DFT results

CaIrO3-type sodium zinc fluoride; r²SCAN; V/N 11 Å³ per atom; vs experimental value: NaZnF3 (Pnma): volume 11.72 Å³/atom (293 K, diffraction)
ZnInPS (R3m, No. 160); HSE06; formation energy from the elements -0.6 eV per atom
ZrGeO3 (R-3); rev-vdW-DF2; V/N 16 Å³ per atom
BeAs (P21/m); r²SCAN; Debye sound velocity 4.10 km/s; fastest elastic wave speed in any crystal direction 6.83 km/s; slowest speed of sound in any crystal direction 3.11 km/s; Zac (polycrystalline) 26.1 MRayl; minimum lattice thermal conductivity at 300 K (Cahill model) 1.02 W m-1 K-1